HSE06 gives Ga7AlAs8 (F-43m) a computed VBM–CBM gap of 1.55 eV.

HSE06 gives monoclinic Ba2BiTaO6 a computed VBM–CBM gap of 3.50 eV. Experiment gives Ba2BiTaO6 (R-3) a band gap of 3.2 eV (film, 40 nm, optical absorption).

HSE06 predicts that Sr5La6Nb4O24 (C2/c) has a computed VBM–CBM gap of 4.79 eV.

HSE06 gives B2S3 (P21/c) a computed VBM–CBM gap of 2.87 eV. In the lab, B2S3 (phase not stated) shows a band gap of 3.7 eV.

HSE06 gives Y2Zr2O7 (Fd-3m) a computed VBM–CBM gap of 4.41 eV.

HSE06 predicts that Ag2GaAlO4 (P-3m1) has a computed VBM–CBM gap of 2.45 eV.

r2SCAN predicts that Ba6Mg11F34 (P-1) has a computed VBM–CBM gap of 7.74 eV.

HSE06 predicts that Ca2SiSe4 (Pnma) has a computed VBM–CBM gap of 3.46 eV.

HSE06 predicts that NaGaGeS4 (P21/c) has a computed VBM–CBM gap of 3.82 eV.

HSE06 predicts that Ba2YNbO6 (Fm-3m) has a computed VBM–CBM gap of 4.50 eV. Measurements on it find a band gap of 3.8 eV (powder, diffuse reflectance).

HSE06 gives K2In2Sb3 (P21/c) a computed VBM–CBM gap of 1.40 eV.

GW (G0W0 from r2SCAN) predicts that Be2Pb2AsP3 (C2) (start: r²SCAN) has a computed VBM–CBM gap of 0.62 eV.

r2SCAN+rVV10 predicts that Mg2In2Te5 (C2) (spin polarisation off) has a computed VBM–CBM gap of 1.45 eV.

HSE06 predicts that Pb5Zr4TiO15 (Cm) has a computed VBM–CBM gap of 4.03 eV.

B3LYP predicts that Ca3MnZr4(AsO4)8 (I-42m) has a computed VBM–CBM gap of 4.40 eV.

r2SCAN gives Ti3V3C (Fd-3m) a computed VBM–CBM gap of 0.00 eV.